Calculated properties

r2SCAN gives Sc6O5 (C2/m) a V/N of 12.1 Å³/atom.
r2SCAN gives monoclinic HgAlGaSe<sub>2</sub>Te<sub>2</sub> (C2) a V/N of 29.6 Å³/atom.
r2SCAN gives tetragonal Mg<sub>3</sub>Ir<sub>2</sub>Ag (P4/mmm) a V/N of 15.7 Å³/atom.
r2SCAN predicts that Cs4K3RbCd8Sb4As4 (P1) has a V/N of 33.1 Å³/atom.
r2SCAN+D3(BJ) predicts that monoclinic TiVSn<sub>2</sub>S<sub>8</sub> (P2/m) has a V/N of 20.8 Å³/atom.
HSE06 predicts that MgZn3Ga2P2N8 (P1) has a V/N of 10.7 Å³/atom.
r2SCAN gives tetragonal FeIr<sub>4</sub>Zn (P4/mmm) (remark: not the ground state; doubtful) a V/N of 13.9 Å³/atom.
Experimentally, VRh (P4/mmm) has a volume of 13.58 Å³/atom (diffraction). r2SCAN gives VRh (Cmmm) a V/N of 13.4 Å³/atom.